* InAl3NSb3 [Pmm2]: DFT (r2SCAN) (remark: doubtful: the cells may differ in a second way, such as a distortion that only some of them made, so their differences needn't come from the stated change) calculated bandgap 0.0 eV
* C₃₄H₄₂N₆NiS₄ [P1̄, no. 2]: vdW-DF3-opt1 calculated bandgap 0.6 eV
* In₄BaSb₂ [C2/m, no. 12], shear strain of +2.25% between the [001] and [010] directions: mBEEF calculated bandgap 0.0 eV
* Al₅FeHf [P4/mmm, no. 123]: rMS-RPBEl calculated bandgap 0.0 eV
* TiNb₄C₅ [R3̄m, no. 166]: hybrid DFT (HSE06) calculated bandgap 0.0 eV
* Ga₂Mg₃P₄ [C2/c, no. 15], P = 6 GPa: GW (G0W0@HSE06) calculated bandgap 1.4 eV
* Zr2NbGe2 [P4/mbm]: hybrid DFT (HSE06) calculated bandgap 0.0 eV
* C₂₆H₁₂Br₄GaS₁₄ [P2₁/m, no. 11], -1.6% equibiaxial strain in (001): HSE06+D3(BJ) calculated bandgap 0.0 eV
* CaLiCl₃ [Cmc2₁, no. 36], shear strain of +2.25% between the [001] and [010] directions: r2SCAN+D3(BJ) calculated bandgap 6.1 eV
* GaIn₃As₄ [I4/mmm, no. 139]: hybrid DFT (HSE06) calculated bandgap 0.0 eV; vs lab value: GaIn3As4 (alloy, F-43m): band gap 0.57 eV (13 K, photoluminescence)
* HfZnO₃ [I4/mcm, no. 140]: mBJ calculated bandgap 3.0 eV
* D019 WCo3 [P63/mmc], +1.2% biaxial strain in the (0001) plane: PBEsol+DMFT calculated bandgap 0.0 eV